- modified-fluorite O2Ru (110) surface, 5.1 Å film: PBEsol mean density of states in a window of roughly ±0.2 eV centred on E_F 0.620 states/eV per atom
- TeZn, neutral vacant tellurium site, 32-atom cell: PBEsol average outward displacement of the defect's nearest neighbors -0.118 Å, maximum displacement of a host atom from its unrelaxed position 1.066 Å
- AgAuO (space group Cmme), neutral gold-on-silver antisite, 24-atom cell: PBEsol average outward displacement of the defect's nearest neighbors -0.086 Å, maximum displacement of a host atom from its unrelaxed position 0.232 Å
- Pb4S3Se (space group Pm-3m): PET-OMAD-S (machine-learned potential) Debye temperature Θ_D from the average sound velocity 197.3 K
- AlBr4Li (100) surface (space group Cmmm), 4.2 Å film: PW91 (remark: doubtful: it includes the strain energy of another functional's geometry) surface energy γ 0.71 J m⁻²
- CdS5SeZn5 (space group P3m1), neutral vacant sulfur site (site 1 of 5), 36-atom cell: PBE average outward displacement of the defect's nearest neighbors -0.056 Å, maximum displacement of a host atom from its unrelaxed position 0.744 Å
- altaite (PbTe): GFN1-xTB (tight binding) V/N 30.1 Å3/atom; vs measured: volume 33.73 Å³/atom (diffraction)
- In4AlN5 (space group C2/m), (110) surface, 12.1 Å film: PBE+D3(BJ) (remark: doubtful: it includes the strain energy of another functional's geometry) surface energy γ 2.10 J m⁻²